{"formula": "AgAu2", "sg": "Cmcm", "xc": "GGA-PBE", "volume [Å³/atom]": 17.9}
{"formula": "NbPbS2", "sg": "P6_3/mmc", "xc": "r²SCAN", "elastic constant C44 [GPa]": 7.62, "Poisson's ratio (Hill average)": 0.336}
{"formula": "TaSiC2", "sg": "P3m1", "xc": "SevenNet-l3i5 (machine-learned potential)", "remark": "without LO-TO splitting", "highest zone-center phonon [cm-1]": 828}
{"formula": "GeSc4Te7", "sg": "P-3m1", "case": "(0001) plane strained biaxially by +0.8%", "xc": "rev-vdW-DF2", "strain normal to the (0001) plane [%]": -0.503}
{"formula": "PdSeS", "sg": "Pca2_1", "xc": "rev-vdW-DF2", "lowest optical phonon at the zone centre (negative if imaginary) [cm⁻¹]": 26.68}
{"formula": "AlB5N6", "sg": "Pm", "xc": "HSEsol", "calculated band gap [eV]": 3.42}
{"formula": "delta-titanium mononitride", "xc": "MS2", "density of states within about 0.2 eV of the Fermi level [states/eV per atom]": 0.401, "mean Fermi velocity [10⁵ m/s]": 7.470}
{"formula": "bilayer Ruddlesden-Popper Sr3Mo2O7", "case": "(001) plane strained biaxially by -2%", "xc": "RPBE", "remark": "doubtful", "energy relative to the unstrained cell [meV/atom]": 10.66}
{"formula": "Pb2LaPS6", "sg": "C2/m", "xc": "GGA-PBE", "volume [Å³/atom]": 24.1}
{"formula": "ordered Hf0.5Zr0.5", "sg": "R-3m", "xc": "SevenNet-l3i5 (machine-learned potential)", "bulk modulus [GPa]": 102}
{"formula": "Heusler LiAg2Sn", "xc": "GGA-PBE", "volume [Å³/atom]": 18.7, "observed": "volume = 17.90 Å³/atom (293 K, diffraction)"}
{"formula": "ordered Cd0.5Hg0.5Se", "sg": "P-4m2", "case": "at a pressure of 1 GPa", "xc": "GGA-PBEsol", "volume [Å³/atom]": 28.6}
{"formula": "ordered PtS0.5Se1.5", "sg": "P-1", "xc": "PBE+D3(BJ)", "density [g/cm³]": 9.493, "mean distance to the nearest neighbour [Å]": 2.462, "lattice constant a [Å]": 6.069, "lattice constant b [Å]": 6.089, "lattice constant c [Å]": 7.441}
{"formula": "YGaN2", "sg": "P4/mmm", "xc": "SevenNet-0 (machine-learned potential)", "remark": "without LO-TO splitting", "highest zone-center phonon [cm-1]": 557}
{"formula": "Tl3CeF6", "sg": "Fm-3m", "xc": "HSE", "largest spin moment on one atom [μB]": 0.906}
{"formula": "Gd2Au2GaP", "sg": "P-6m2", "case": "at a pressure of 8 GPa", "xc": "GGA-PBEsol", "volume [Å³/atom]": 19.0}
{"formula": "trigonal selenium", "sg": "P3_221", "xc": "HSEsol", "calculated band gap [eV]": 1.02, "observed": "band gap = 1.8 eV (hexagonal selenium, quoted experimental value)"}
{"formula": "VTiCN", "sg": "P4/mmm", "case": "+1% uniaxial deformation along [001]", "xc": "GFN1-xTB (tight binding)", "volume [Å³/atom]": 8.8}
{"formula": "Tl2TaNbS5O", "sg": "Pmmm", "case": "at a pressure of 3 GPa", "xc": "GGA-PBEsol", "lattice constant a [Å]": 4.391, "lattice constant b [Å]": 4.790, "lattice constant c [Å]": 9.599, "density [g/cm³]": 7.064, "mean distance to the nearest neighbour [Å]": 2.458, "shortest distance from O to its first shell of neighbours [Å]": 2.196}
{"formula": "germanium antimonide", "sg": "F-43m", "xc": "LDA (VWN)", "density of states at the Fermi level [states/eV per atom]": 1.156, "mean Fermi velocity [10⁵ m/s]": 4.375}
{"formula": "zirconium diselenide", "case": "ultrathin sheet", "xc": "GGA-PBEsol", "ionization potential [eV]": 5.53}
{"formula": "MgCNi3", "sg": "Pm-3m", "case": "(001) plane strained biaxially by -2.4%", "xc": "DFT-LDA", "volume [Å³/atom]": 10.1}
{"formula": "Ba2ZrTiO6", "sg": "P4mm", "xc": "PBEsol+U", "remark": "doubtful", "hole mass (harmonic mean over directions) [m_e]": 1.196}
{"formula": "Ni6GaSi2", "sg": "P-62m", "xc": "GGA-PBEsol", "volume [Å³/atom]": 10.9}